Simulation summary

compound; symmetry; system; method; remark; result; lab value
Ta6CrRu; I4/mmm; (100) surface, 11.2 Å film; HSE; -; density of states within about 0.2 eV of the Fermi level 0.696 states/eV per atom; -
Ga2MgPtSr; Imm2, no. 44; (100) surface, 8.7 Å thick layer; rev-vdW-DF2; doubtful: it includes the strain energy of another functional's geometry; surface energy 1.02 J/m²; -
AgAu2C3Ni9; P-3m1, no. 164; -; r²SCAN; -; net magnetic moment 0.19 μB per atom; -
ordered Cd0.25Hg0.75Te; R3m, no. 160; (11-20) surface, 4.6 Å thick layer; r2SCAN+D3(BJ)-ATM; -; electron affinity 3.58 eV; -
Cu2GdGe2; I4/mmm, no. 139; (100) surface, 8.1 Å thick layer; r²SCAN; -; work function 4.38 eV; -
Bi2Ni4Sb2Zr3; Fmm2, no. 42; -; HSE; -; "calculated widest gap near the Fermi level 0.606 eV; calculated gap between filled and empty levels 0.606 eV"; -
O4SnSr2; Cmce, no. 64; (110) surface, 13.0 Å thick layer; HSE; -; calculated smallest direct gap 4.061 eV; bulk O4SnSr2 (Cmce): optical gap = 4.6 eV (roughly, at an unstated temperature, by optical absorption)
AgCl6CrTl2; C2/m, no. 12; -; vdW-DF2; -; largest spin moment on one atom 2.815 μB; -